Simulation summary

At the SCAN level, anatase hafnium oxide [I41/amd, No. 141] shows a theoretical direct gap E_g,dir of 5.271 eV. Measurements on HfO2 (phase not stated) find a smallest direct gap of 5.9 eV.
At the PBE level, rhombohedral BiRuAl2O6 [R3, No. 146] shows a magnetic moment per atom of 0.10 μB/atom.
At the PBE level, tetragonal ordered TlIn0.5Ga0.5Se2 [I-42m, No. 121] (+4.5% axial strain along [001] at fixed cross-section) (remark: without LO-TO splitting) shows a highest Γ-point phonon frequency of 226 cm⁻¹.
At the LDA+U level, cubic Fe3N4 [Fd-3m, No. 227] shows a magnetic moment per atom of 0.71 μB/atom.
At the revPBE level, hexagonal WCrSe4 [P-6m2, No. 187] shows a theoretical direct gap E_g,dir of 0.435 eV.
According to HSE06, M'-YTaO4 [P2/c] (-1.5% biaxial strain in the (001) plane) has a theoretical direct gap E_g,dir of 6.024 eV. Measurements on unstrained YTaO4 (C2/c) find a band gap of 5.0 eV (transmittance).
According to PBE, rhombohedral ordered LiTa0.5Nb0.5O3 [R3, No. 146] (biaxial ε_∥ = +2%, (0001) plane) has a theoretical bandgap of 3.46 eV.
According to HSE06@PBE, monoclinic ordered MoTe1.75S0.25 [Cm, No. 8] (biaxial ε_∥ = -1.5%, (001) plane) has a theoretical bandgap of 0.90 eV.
At the MACE-MPA-0 (machine-learned potential) level, tetragonal ordered HfSiSe0.5S0.5 [P4mm, No. 99] shows a Hill shear modulus of 90.28 GPa, an isotropic Young's modulus in the Voigt–Reuss–Hill (VRH) scheme of 220.1 GPa, an elastic stiffness constant C11 of 258.0 GPa, an elastic stiffness constant C12 of 106.5 GPa, an elastic stiffness constant C13 of 76.16 GPa and an elastic stiffness constant C33 of 173.5 GPa.
According to r²SCAN, aktashite (Cu6Hg3As4S12) (under uniaxial strain of +1.5% in the [0001] direction) has a m_h* (harmonic average over directions) of 0.292 mₑ.
According to r²SCAN, monoclinic lanthanum tantalate (under uniaxial strain of -0.5% in the [010] direction) (remark: doubtful) has a CBM effective mass of 1.00 mₑ.
According to GLLB-SC, monoclinic Ge2Bi2Te5 [Cm, No. 8] (biaxial ε_∥ = +2%, (100) plane) has a theoretical bandgap of 0.75 eV.
At the LDA level, tetragonal Ga5NSb4 [P4/mmm, No. 123] shows a formation energy from the elements of 0.30 eV per atom.
According to LDA, monoclinic ordered Mg0.125Zn0.875O [Pm, No. 6] (+1.6% axial strain along [010] at fixed cross-section) has a m_h* (harmonic average over directions) of 0.543 mₑ.
According to PBEsol, monoclinic ordered AlP0.2As0.8 [Cm, No. 8] has a m_h* (harmonic average over directions) of 0.257 mₑ.
At the PBEsol level, cubic silver (Ag) [Fm-3m, No. 225] shows a length of lattice vector a of 4.051 Å, a calculated density of 10.78 g/cm³, a mean distance to the closest neighbouring atom of 2.865 Å, a d_min(Ag–first shell) of 2.865 Å and a maximum first-shell bond length around silver of 2.865 Å. In experiments on Ag (Fm-3m), a = 4.07 Å and the density is 10.5 g/cm³ (cubic close-packed).